GW (G0W0@PBE) predicts that CdI2-type MgBr2 (P-3m1) (-1% biaxial strain in the (0001) plane) has a computed smallest valence-to-conduction band gap at the same k-point of 6.577 eV. Measurements on unstrained MgBr2 (P-3m1) find a band gap of 8.2 eV.
LDA gives a two-dimensional structure of ZrTe2 an E_vac − E_F of 5.11 eV.
PBE+D3(BJ) gives PtTe2 (P-3m1) (at 1.5 GPa) a relative volume change of -1.962 %.
PBEsol gives a sheet of TiSn2Se6 (+3% uniaxial strain along a shortest lattice vector) an ionization potential of 5.83 eV.
vdW-DF-cx gives NbP2 (I4/mmm) (on the lattice of NbAs2) a density of states N(E) averaged over approximately E_F ± 0.2 eV of 0.498 states/eV per atom and a mean Fermi speed of 7.629 10⁵ m/s.
PBEsol predicts that ScFeO3 (R3c) (remark: doubtful) has a magnetic moment of 0.20 Bohr magnetons per atom.
PET-MAD-S 1.6 (machine-learned potential) gives MoHfN2 (P-6m2) (remark: without LO-TO splitting) a highest optical phonon frequency at Γ of 651 cm-1.
r2SCAN gives NbBa2YO6 (P4/mmm) an average volume per atom of 15.3 Å³ per atom. Measurements on NbBa2YO6 (Fm-3m) find a volume of 14.99 Å³/atom (diffraction).
PBE gives ZrCaTe3 (P6_3/mmc) a ΔH_f of -0.85 eV per atom.
PBE+U gives V3Tl3Mn2O14 (P31m) a maximum site-projected spin moment of 1.900 μB.
PBEsol predicts that Sn2Ni3Pt3 (P-4m2) (-0.8% uniaxial strain along [110]) has a unit-cell parameter a of 3.830 Å, a lattice constant c of 7.808 Å, a crystal density of 14.48 g cm⁻³, a mean nearest-neighbor separation of 2.684 Å, a distance from nickel to the closest atom in its first coordination shell of 2.673 Å and a distance from Ni to its farthest first-shell neighbor of 2.770 Å.
PBEsol gives wurtzite GaP a m_h* (harmonic average over directions) of 0.257 m_0. In experiments on GaP (F-43m), the hole mass is 0.5 m_e (mean value).
PBE gives Pb2RbPBr2 (P-6m2) (+2% biaxial strain in the (0001) plane) (remark: without LO-TO splitting) a highest optical phonon frequency at Γ of 180 cm-1.
MACE-MPA-0 (machine-learned potential) gives tetragonal CsO2 an average volume per atom of 24.4 Å³ per atom. Experiment gives it a volume of 24.55 Å³/atom (diffraction).
PBE predicts that SnSrSe2 (P4/mmm) has an energy per atom referenced to the R-3m atomic arrangement of -38.15 meV/atom.
LDA gives NdLaO3 (P3m1) (-0.8% biaxial strain in the (0001) plane) a maximum site-projected spin moment of 2.801 μB, an E(ε) − E(0) of 1.647 meV/atom and a mean in-plane normal stress in the tension-positive convention of -2.112 GPa.
PBE+D3 predicts that Cs2SnI6 (Fm-3m) (-0.5% biaxial strain in the (110) plane) has an E(ε) − E(0) of 0.173 meV/atom and a mean in-plane normal stress in the tension-positive convention of -0.123 GPa.
PBEsol predicts that Nb3MoCrN5 (P3m1) (at 3 GPa) has an average volume per atom of 9.9 Å³ per atom.
PBEsol+U gives Ti2SrBaO6 (R3m) (-1% biaxial strain in the (0001) plane) (remark: doubtful) a m_h* (harmonic average over directions) of 1.129 m_0.
PBEsol gives InAl3P4 (P-43m) (+0.5% biaxial strain in the (001) plane) (remark: without LO-TO splitting) a highest optical phonon frequency at Γ of 421 cm-1.
r2SCAN+rVV10 predicts that NiMgO2 (C2/m) (remark: not the ground state) has an electron effective mass m* of 1.43 m_0.
PBEsol gives TlNi2S2 (I4/mmm) a density of states N(E) averaged over approximately E_F ± 0.2 eV of 0.877 states/eV per atom.
PBE predicts that WMoCSi (P3m1) (+2% biaxial strain in the (0001) plane, other dimensions held) has a density of states N(E) averaged over approximately E_F ± 0.2 eV of 0.360 states/eV per atom, a mean Fermi speed of 4.119 10⁵ m/s, an E(ε) − E(0) of 17.45 meV/atom and a mean in-plane normal stress in the tension-positive convention of 10.57 GPa.
PBEsol predicts that Cu5Pd5EuK (Cmm2) has a maximum site-projected spin moment of 6.605 μB.